{"compound": "Y2ZnSe4", "space_group": "Fd-3m", "method": "r²SCAN", "formation enthalpy [eV per atom]": -1.8}
{"compound": "RbTaNiAs2", "space_group": "I-4m2", "method": "r2SCAN+rVV10", "mean atomic volume [Å³ per atom]": 23}
{"compound": "Ca2YSbO6", "space_group": "C2/m", "method": "r2SCANh", "mean atomic volume [Å³ per atom]": 13}
{"compound": "Rb2Cu4TeS3", "space_group": "P4/mmm", "method": "r²SCAN", "net magnetic moment μ [μ_B/atom]": 0.0}
{"compound": "ordered Hf0.5Zr0.5O2", "space_group": "P-4m2", "method": "r²SCAN", "r2SCAN high-frequency relative permittivity": 4.90}
{"compound": "Si2ON2", "space_group": "Cmc21", "method": "r2SCAN+rVV10", "mean atomic volume [Å³ per atom]": 12, "experimental value": "volume 11.82 Å³/atom (diffraction)"}
{"compound": "KH3PO4F", "space_group": "P3", "method": "r2SCAN+rVV10", "net magnetic moment μ [μ_B/atom]": 0.0}
{"compound": "LaBiSe3", "space_group": "Pnma", "method": "PBE", "formation enthalpy [eV per atom]": -1.2}
{"compound": "CoSbO4", "space_group": "P-42_1m", "method": "r2SCAN+U", "density [g/cc]": 6.27, "ΔE vs. competing phases [meV/atom]": 32}
{"compound": "Fe5O8", "space_group": "F-43m", "method": "r²SCAN", "remark": "the magnetic order is undecided", "max. atomic moment [μB]": 3.72, "magnetisation μ0M [T]": 0.32, "absolute value of the spin polarization at EF [%]": 77, "energy of the lowest non-ferromagnetic order relative to the ferromagnetic state [meV per magnetic atom]": -203}
{"compound": "Cs3LiCd2Sn2", "space_group": "C2/m", "method": "HSE06", "calculated min. direct gap [eV]": 0.54}
{"compound": "FeAlO2", "space_group": "R-3m", "method": "r2SCAN+U", "max. atomic moment [μB]": 2.99, "magnetisation μ0M [T]": 0.87, "absolute value of the spin polarization at EF [%]": 17, "energy of the lowest non-ferromagnetic order relative to the ferromagnetic state [meV per magnetic atom]": 6}
{"compound": "LiAlGeO4", "space_group": "I-4", "method": "r²SCAN", "formation enthalpy [eV per atom]": -2.4}
{"compound": "Pb4GeTe5", "space_group": "R-3m", "method": "r2SCAN+rVV10", "mean atomic volume [Å³ per atom]": 33}
{"compound": "K2Li3In3O7", "space_group": "P31m", "method": "r²SCAN", "density [g/cc]": 4.78, "ΔE vs. competing phases [meV/atom]": 68, "cohesive energy [eV per atom]": 4.05}
{"compound": "Cs2HfCl6", "space_group": "Fm-3m", "method": "r2SCAN0", "calculated min. direct gap [eV]": 6.68, "density [g/cc]": 3.79, "ΔE vs. competing phases [meV/atom]": -71, "experimental value": "optical gap 5.6 eV (powder, photoluminescence excitation maximum of the intrinsic 375 nm emission), density 3.9 g/cm³ (single crystal)"}